Computed values

SCAN+rVV10 run on Hf2TaNbO8 (Cmm2), neutral Hf vacancy (site 2 of 2), 24-atom cell, from the pure elements (remark: doubtful: it includes the strain energy of another functional's geometry) finished: formation enthalpy = 2.63 eV
DFT-r2SCAN run on Nb5Si3 (I4/mcm), Sc substituting for Nb (site 3 of 3), 5% Sc finished: cell parameter a = 6.595 Å, lattice constant c = 11.93 Å, mean dopant–neighbour distance over the 11 closest atoms = 2.920 Å, lattice volume change on a per-atom basis = 0.691 %
SevenNet-l3i5 (machine-learned potential) run on RhPdZnGa (P4mm) finished: lowest Γ-point phonon frequency excluding acoustic modes (imaginary reported as negative) = 80.16 cm-1
vdW-DF2 run on CdO (P63/m), (0001) surface, 3.7 Å film (remark: doubtful: it includes the strain energy of another functional's geometry) finished: E_surf = 0.64 J m⁻² [expt.: CdO (Fm-3m): mean surface energy = 0.5 J/m² (rough surface enthalpy from heat of dissolution of powder, heat of solution calorimetry)]
DFT-r2SCAN run on Sc₈C₃Se₄O (No. 166), neutral point defect V(Sc) (next to 2 C and 1 O), 32-atom supercell finished: average displacement of first-nearest-neighbor atoms away from the defect site = 0.183 Å, largest displacement magnitude among host-lattice atoms = 0.217 Å
optB88-vdW run on Sr-Mg-Pd compound SrMgPd (No. 62), (100) face, film thickness 15.0 Å (remark: doubtful: it includes the strain energy of another functional's geometry) finished: E_surf = 0.96 J m⁻²
r²SCAN+SOC run on hafnium platinum silicide Hf₂PtSi₂ (No. 127) finished: computed band gap = 0.00 eV
v2-sregTM run on Ir-In compound Ir₂In₃ (No. 164), (0001) face, film thickness 11.0 Å finished: DOS near EF (about ±0.2 eV) = 0.555 states/eV per atom
HISS run on Y-Pd-Ga compound YPd₂Ga, thin film exposing the (100) face, t ≈ 7 Å, outermost Ga atoms replaced with In finished: work function Φ = 4.35 eV
DFT-PBEsol run on Zn₂GaPN₄ (No. 31) finished: electron effective mass m* = 0.29 mₑ
DFT-PBEsol run on Al3InPSb3 (Pm) finished: volume per atom = 28.0 Å^3/atom
r²SCAN+SOC run on In₂NAs (No. 26), (110) face, film thickness 13.5 Å finished: ionization potential = 5.13 eV
DFT-HSE06 run on body-centered cubic elemental sodium, (111) face, film thickness 4.8 Å (remark: doubtful: it includes the strain energy of another functional's geometry) finished: E_surf = 0.25 J m⁻² [expt.: Na (Im-3m): mean surface energy = 0.234 J/m² (estimated from the liquid's surface energy at the melting point)]
SevenNet-0 (machine-learned potential) run on Sc-Hf-Al compound Sc₃HfAl₈ (No. 156), neutral point defect Cᵢ, 36 atoms per supercell, pure elements as reference finished: formation enthalpy = 1.05 eV
r²SCAN+D3(BJ) run on MoSSe (Pnnm), sheet, 3 layers (remark: doubtful) finished: electron effective mass m* = 0.66 mₑ
DFT-r2SCAN run on magnesium silver indium selenide MgAgInSe₃ (No. 8) (remark: doubtful) finished: orientationally averaged effective hole mass (harmonic average) = 0.867 mₑ
DFT-HSE06 run on ordered Ge₀.₂₅Si₀.₇₅ (No. 6), point defect Bi(Ge) (next to 3 Ge and 1 Si), 1 of 8 replaced (remark: doubtful: it includes the strain energy of another functional's geometry) finished: energy of substitution = 1.72 eV
DFT-PBEsol run on cobalt zinc silicide Co₂ZnSi (No. 123), (110) face, film thickness 3.8 Å finished: work function Φ = 4.86 eV
DFT-r2SCAN run on WSTe, Bi substituting for Te in a sheet, 1 in 12 (remark: doubtful) finished: E_vac − E_CBM = 4.71 eV
BEEF-vdW run on Nb-V-W compound Nb₂VW (No. 123), neutral point defect v(Nb), 32 atoms per supercell, pure elements as reference (remark: not the ground state; doubtful: it includes the strain energy of another functional's geometry) finished: formation enthalpy = 3.84 eV
PET-MAD-S 1.6 (machine-learned potential) run on In5BN3P3 (P3m1) finished: c44 = 31.52 GPa, Poisson's ratio (Hill) = 0.326
rVV10 run on In₂SSeTe (No. 8), free-standing 2D crystal, 3 monolayers finished: average nearest-neighbor distance ⟨dNN⟩ = 2.723 Å, thickness t measured between outermost atomic centres = 26.06 Å, average interlayer distance d = 9.700 Å
LAK run on Ga3Al3PAs5 (Pm), neutral Al interstitial, 24-atom cell, from the pure elements (remark: doubtful: it includes the strain energy of another functional's geometry) finished: formation enthalpy = 3.89 eV
HLE16 run on Ba₂H₃I (No. 164), (112̄0) face, film thickness 4.4 Å finished: E_vac − E_CBM = 1.71 eV